DFT results

formula  space group  case  theory  remark  result  measured
MgAu2Se4  I41/a  -  optPBE-vdW  -  volume 23.1 Å³/atom  -
PbMg₄SeTe₄  I4/mmm, #139  -  DFT-r2SCAN  without LO-TO splitting  highest zone-center phonon frequency 215 cm-1  -
La3FeBi  R3m  -1% biaxial strain in the (0001) plane  DFT-r2SCAN  -  density of states within about 0.2 eV of the Fermi level 0.799 states/eV per atom; energy relative to the unstrained cell 2.165 meV/atom; mean in-plane stress, positive in tension -1.169 GPa  -
zircon ScVO₄  -  -  DFT-PBEsol  -  elastic constant C33 308.0 GPa; elastic constant C44 27.58 GPa; Poisson's ratio (Hill average) 0.367; longitudinal speed of sound in a polycrystal 7.683 km/s; transverse speed of sound in a polycrystal 3.522 km/s; elastic Debye temperature 521.2 K  -
KRbLaYTe₄  P2/m, #10  +1.6% (001) biaxial strain  DFT-PBEsol  -  energy relative to the unstrained cell 3.057 meV/atom; mean in-plane stress, positive in tension 0.814 GPa  -
AuGeP  P3m1, #156  -  DFT-r2SCAN  -  elastic constant C13 85.52 GPa; elastic constant C33 156.6 GPa; elastic constant C44 22.60 GPa; Poisson's ratio (Hill average) 0.366; longitudinal speed of sound in a polycrystal 3.919 km/s; transverse speed of sound in a polycrystal 1.804 km/s  -
WRu₂Ga  Fm-3m, #225  -  DFT-r2SCAN  -  density of states within about 0.2 eV of the Fermi level 1.334 states/eV per atom; mean Fermi velocity 2.186 10⁵ m/s; Drude plasma energy (mean over directions) 3.891 eV; resistivity times mean free path, ρλ (mean over directions) 8.328 10⁻¹⁶ Ω m²  -
CsCl-type IrAl  -  +2.25% (110) biaxial strain  WC  -  lowest optical phonon at the zone centre (negative if imaginary) 236.7 cm⁻¹  -
Ti5Ir  Cmmm  -  MACE-MPA-0 (machine-learned potential)  -  shear modulus (Hill average) 48.00 GPa; Young's modulus (Hill average) 129.4 GPa; Poisson's ratio (Hill average) 0.348; longitudinal speed of sound in a polycrystal 5.274 km/s; transverse speed of sound in a polycrystal 2.546 km/s; elastic Debye temperature 337.2 K  -
A15 Nb₃Sn  -  -1.6% strain applied along the [001] axis  r²SCAN+D3(BJ)-ATM  -  volume 18.4 Å³/atom  unstrained Nb3Sn (Pm-3n): volume = 18.64 Å³/atom (diffraction)
Zr₄TiGa  P4/mmm, #123  -  DFT-r2SCAN  -  formation energy -0.15 eV/atom  -
Rb₂AgF₅  P4/mmm, #123  -  DFT-PBEsol  -  bulk modulus 19 GPa  -